DFT results

RbSrSb (P4/nmm, no. 129); WC; volume 44.4 A^3/atom
AlBN2 (P-4m2, no. 115), +0.75% biaxial strain in the (110) plane; TM; volume 8.1 A^3/atom
LiCd2GaS4 (I-42m), -3% biaxial strain in the (001) plane; LDA; volume 21.1 A^3/atom
SrPdMnGe2 (F222); PET-OMat-S (machine-learned potential); volume 19.1 A^3/atom
TaMoS3Te (P3m1, no. 156); HSE06+D3(BJ); volume 18.8 A^3/atom
SnGeC3Si (Cm, no. 8); PBEsol; volume 12.9 A^3/atom
Ca8SnGeP2 (I4/mmm); r2SCAN+SOC; volume 29.6 A^3/atom
CaAl2Ge2 (P-3m1, no. 164); SevenNet-0 (machine-learned potential); volume 22.0 A^3/atom [lab value: volume 21.68 Å³/atom (293 K, diffraction)]
Ca2SnTe3 (Immm, no. 71); PET-OMAD-S (machine-learned potential); volume 31.4 A^3/atom
Na2MgSnSe4 (I-4), at 1.5 GPa; PBEsol; volume 26.3 A^3/atom
Ba4CaSe5 (R-3m); LDA; volume 32.1 A^3/atom
TiGeSi (Fdd2, no. 43); HSE06; volume 14.8 A^3/atom